r2SCAN meta-GGA run on BiAsO4 (P21/c) finished: atomic volume = 13.5 Å³/atom; vs expt.: volume = 13.35 Å³/atom (diffraction)
r2SCAN meta-GGA run on hexagonal SrHg₃ (P6₃/mmc) finished: λ = 0.98, relative contribution of the three lowest phonon branches to λ = 39 %, superconducting transition temperature = 2.5 K, superconducting critical temperature Tc (anisotropic calculation) = 2.6 K, Tc (McMillan) = 2.7 K, Allen-Dynes superconducting critical temperature = 2.8 K
r2SCAN meta-GGA run on cubic Nd₄MgIr (F-43m) finished: superconducting gap Δ neglecting 4f magnetic moments = 0.12 meV, London penetration depth λL without 4f magnetic moments = 140 nm, ξ (no 4f moments) = 230 nm, renormalized Sommerfeld coefficient γ0(1 + λep) = 19 mJ/(K² mol of formula units), electronic density of states N(EF) for both spin directions = 0.86 per eV per atom, ħω_p = 1.8 eV
r²SCAN+rVV10 and r²SCAN run on tetragonal Cu₂MgSnTe₄ (I-42m) finished: hole Fröhlich coupling constant = 0.192, hole-polaron binding energy Eb = 4.7 meV, polaron mass for holes = 0.63 m0, average LO phonon energy = 24 meV
HSE06 + spin-orbit coupling run on Bi2S3 (R-3c), electrons finished: Seebeck coefficient at 600 K and a carrier concentration of 1e+18 cm⁻³ = -682 μV K⁻¹, Seebeck coefficient at 600 K and a carrier concentration of 1e+19 cm⁻³ = -487 μV K⁻¹, Seebeck coefficient at 600 K and a carrier concentration of 1e+20 cm⁻³ = -290 μV K⁻¹, Seebeck coefficient at 600 K and a carrier concentration of 1e+21 cm⁻³ = -106 μV K⁻¹
r²SCAN and r²SCAN+rVV10 run on orthorhombic MgHg₂S₃ (Imm2) (remark: signs depend on the cell's orientation) finished: r51^el = 3.27 pm/V, r13^el = 3.05 pm/V, r42^el = -3.43 pm/V, r23^el = -3.39 pm/V, r33^el = -0.23 pm/V
r²SCAN + spin-orbit coupling run on monoclinic AgTiVO₅ (C2/c) (remark: The undoped crystal's own electrons and holes change the coefficient by 10 μV/K or more up to 10¹⁸ per cm³ at 900 K, and the second set's often at heavier doping and lower temperature too. Those values hang on the gap, and on giving electrons and holes the same relaxation time. r2SCAN usually makes a gap too narrow. HSE06 gives these bands a gap of 2.74 eV; The holes are so heavy that they may hop rather than move in bands, which the calculation assumes) finished: Seebeck coefficient at zero doping and 900 K with 1/τ(E) ∝ DOS(E) = -859 μV K⁻¹
r²SCAN+U run on trigonal SrMnIrO₆ (P312) finished: energy above the hull (EAH) = 0.0 meV atom⁻¹, theoretical density = 5.96 g/cm3, formation energy with SOC = -1.817 eV per atom
r²SCAN+rVV10 run on rhombohedral antimony selenide finished: formation energy = -0.27 eV per atom; vs expt.: Sb2Se3 (orthorhombic, Pnma): formation enthalpy = -127 kJ/mol, or -0.263 eV/atom
r2SCAN meta-GGA run on rhombohedral niobium(III) oxide (R-3) finished: Nb RMS displacement per axis at 298 K = 0.054 Å, O RMS displacement per axis at 298 K = 0.073 Å
r2SCAN meta-GGA run on Sc2GeSe (R-3m) finished: λ = 0.13, relative contribution of the three lowest phonon branches to λ = 20 %, superconducting transition temperature = 0.00 K, superconducting critical temperature Tc (anisotropic calculation) = 0.00 K, renormalized Sommerfeld coefficient γ0(1 + λep) = 1.6 mJ/(K² mol of formula units), electronic density of states N(EF) for both spin directions = 0.15 per eV per atom
HSE06 + spin-orbit coupling run on orthorhombic Ba₂ScInS₅ (Cmc2₁), free holes finished: Seebeck coefficient at 900 K and a carrier concentration of 1e+18 cm⁻³ = 750 μV K⁻¹, Seebeck coefficient at 900 K and a carrier concentration of 1e+19 cm⁻³ = 552 μV K⁻¹, Seebeck coefficient at 900 K and a carrier concentration of 1e+20 cm⁻³ = 356 μV K⁻¹, Seebeck coefficient at 900 K and a carrier concentration of 1e+21 cm⁻³ = 176 μV K⁻¹
r²SCAN+U and HSE06 run on monoclinic CuFeAlO₄ (P2₁) (remark: signs depend on the cell's orientation) finished: piezoelectric charge coefficient d14 = -1.1 pC/N, piezoelectric charge coefficient d16 = 0.0 pC/N, piezoelectric charge coefficient d21 = 0.1 pC/N, piezoelectric charge coefficient d22 = 0.4 pC/N, piezoelectric charge coefficient d23 = -0.8 pC/N, piezoelectric charge coefficient d25 = -1.5 pC/N
r2SCAN meta-GGA run on orthorhombic scandium monogermanide (Cmcm) finished: orientation-averaged linear expansion coefficient α(300 K) = 11.4 10⁻⁶/K, linear thermal expansivity α averaged over the range 300–1000 K = 12.1 10⁻⁶/K, coefficient of thermal expansion at 300 K in the full quasiharmonic approximation = 12.0 10⁻⁶/K, electronic thermal expansion coefficient αel = 0.1 10⁻⁶/K, mean Gruneisen coefficient γ(300 K) = 1.59, isochoric temperature derivative of pressure at 300 K = 3.2 MPa/K
r2SCAN meta-GGA run on SrCaNF (R3m) finished: elastic stiffness constant C11 = 139 GPa, elastic stiffness constant C12 = 41.1 GPa, elastic stiffness constant C13 = 35.0 GPa, elastic stiffness constant C33 = 101 GPa, elastic stiffness constant C44 = 30.6 GPa, elastic stiffness constant C14 = -8.0 GPa
r²SCAN+rVV10 and r²SCAN run on HfZrSeS5 (Pm) (remark: signs depend on the cell's orientation) finished: piezoelectric modulus e11 = 0.32 C/m2, piezoelectric modulus e12 = 0.04 C/m2, piezoelectric modulus e13 = 0.01 C/m2, piezoelectric modulus e15 = 0.00 C/m2, piezoelectric modulus e24 = 0.07 C/m2, piezoelectric modulus e26 = -0.01 C/m2